{"compound": "D019 Co3Mo", "space_group": "P63/mmc", "method": "GGA-PBEsol", "formation energy from the elements [eV atom⁻¹]": -0.1, "experiment": "formation enthalpy -21.2 kJ/mol (298 K, solid-electrolyte emf data)"}
{"compound": "TiNbPd4", "space_group": "C2/m", "method": "LDA", "remark": "doubtful: it includes the strain energy of another functional's geometry", "formation energy from the elements [eV atom⁻¹]": -0.6}
{"compound": "Ni3Rh5", "space_group": "Cmmm, no. 65", "method": "r²SCAN", "formation energy from the elements [eV atom⁻¹]": 0.0}
{"compound": "NaClF", "space_group": "I4/mmm, no. 139", "method": "SevenNet-0 (machine-learned potential)", "formation energy from the elements [eV atom⁻¹]": -1.7}
{"compound": "Tl3SeO3F3", "space_group": "R3m, no. 160", "method": "GGA-PBEsol", "formation energy from the elements [eV atom⁻¹]": -1.2}
{"compound": "Ge6Se5Te", "space_group": "C2/m, no. 12", "method": "TM", "remark": "doubtful: it includes the strain energy of another functional's geometry", "formation energy from the elements [eV atom⁻¹]": -0.2}
{"compound": "InAl3AsSb3", "space_group": "P3m1", "method": "r²SCAN", "formation energy from the elements [eV atom⁻¹]": -0.3}
{"compound": "Sb5Ga3As8", "space_group": "Pmm2, no. 25", "method": "GGA-PBEsol", "formation energy from the elements [eV atom⁻¹]": 0.1}
{"compound": "Zn2Cu2AgAu2", "space_group": "C2/m, no. 12", "method": "r²SCAN", "formation energy from the elements [eV atom⁻¹]": -0.1}
{"compound": "Sc2CrIr9", "space_group": "P4/mmm", "method": "vdW-DF2", "remark": "doubtful: it includes the strain energy of another functional's geometry", "formation energy from the elements [eV atom⁻¹]": -0.4}
{"compound": "Ta3ZrMg5", "space_group": "C2/c, no. 15", "method": "GGA-PBEsol", "formation energy from the elements [eV atom⁻¹]": 0.2}
{"compound": "In3ZnAsTe4", "space_group": "P1, no. 1", "method": "PET-OMAD-S (machine-learned potential)", "formation energy from the elements [eV atom⁻¹]": -0.3}
{"compound": "BaRhRuSn2", "space_group": "P4/nmm", "method": "MS-B86bl", "formation energy from the elements [eV atom⁻¹]": -0.4}
{"compound": "RhCaF6", "space_group": "R-3, no. 148", "method": "GGA-PBEsol", "formation energy from the elements [eV atom⁻¹]": -2.4}
{"compound": "Al7PAs4Sb2", "space_group": "R3m, no. 160", "method": "LDA", "remark": "doubtful: it includes the strain energy of another functional's geometry", "formation energy from the elements [eV atom⁻¹]": -0.4}
{"compound": "NiSbO4", "space_group": "I41md", "method": "r²SCAN", "formation energy from the elements [eV atom⁻¹]": -1.4}
{"compound": "ordered Hf0.5Ti2.5Ge2", "space_group": "P4/m, no. 83", "method": "mBEEF", "formation energy from the elements [eV atom⁻¹]": -0.7}
{"compound": "Au3NiCa4", "space_group": "Pmm2, no. 25", "method": "r²SCAN", "remark": "doubtful: it includes the strain energy of another functional's geometry", "formation energy from the elements [eV atom⁻¹]": -0.6}
{"compound": "Y3AsS", "space_group": "P21/m", "method": "LDA", "remark": "doubtful: it includes the strain energy of another functional's geometry", "formation energy from the elements [eV atom⁻¹]": -1.5}
{"compound": "ordered Si0.5Sn0.5", "space_group": "I-4m2, no. 119", "method": "GGA-PBEsol", "formation energy from the elements [eV atom⁻¹]": 0.3}
{"compound": "Sn2ZnCdCs4", "space_group": "C2/m, no. 12", "method": "PBEsol+D3(BJ)", "remark": "doubtful: it includes the strain energy of another functional's geometry", "formation energy from the elements [eV atom⁻¹]": -0.2}
{"compound": "BaSe2Te", "space_group": "P-421m, no. 113", "method": "AM05", "remark": "doubtful: it includes the strain energy of another functional's geometry", "formation energy from the elements [eV atom⁻¹]": -1.1}
{"compound": "ZnFe3S4", "space_group": "P-43m", "method": "GGA-PBEsol", "remark": "not the ground state; doubtful", "formation energy from the elements [eV atom⁻¹]": -0.2}
{"compound": "RuNi3Co4", "space_group": "P2/m, no. 10", "method": "GGA-PBEsol", "formation energy from the elements [eV atom⁻¹]": 0.1}
{"compound": "CO2", "space_group": "Cc, no. 9", "method": "HSE", "remark": "doubtful: it includes the strain energy of another functional's geometry", "formation energy from the elements [eV atom⁻¹]": -0.9}
{"compound": "Re2PtSe2Te4", "space_group": "P-6m2, no. 187", "method": "r2SCAN+rVV10", "formation energy from the elements [eV atom⁻¹]": 0.1}
{"compound": "Pd5Si", "space_group": "C2/m, no. 12", "method": "r²SCAN", "formation energy from the elements [eV atom⁻¹]": -0.4}
{"compound": "CdAg3Y4", "space_group": "P4/mmm, no. 123", "method": "GGA-PBEsol", "formation energy from the elements [eV atom⁻¹]": -0.4}
{"compound": "HfSTe", "space_group": "F-43m, no. 216", "method": "LAK", "formation energy from the elements [eV atom⁻¹]": -1.3}
{"compound": "Cu4Cd3GeBi4", "space_group": "P-43m, no. 215", "method": "vdW-DF3-opt1", "formation energy from the elements [eV atom⁻¹]": 0.1}
{"compound": "BaSiP2O8", "space_group": "C2/m", "method": "GGA-PBEsol", "formation energy from the elements [eV atom⁻¹]": -2.7}
{"compound": "SnGaZnAs3", "space_group": "Imm2, no. 44", "method": "HSE", "formation energy from the elements [eV atom⁻¹]": -0.3}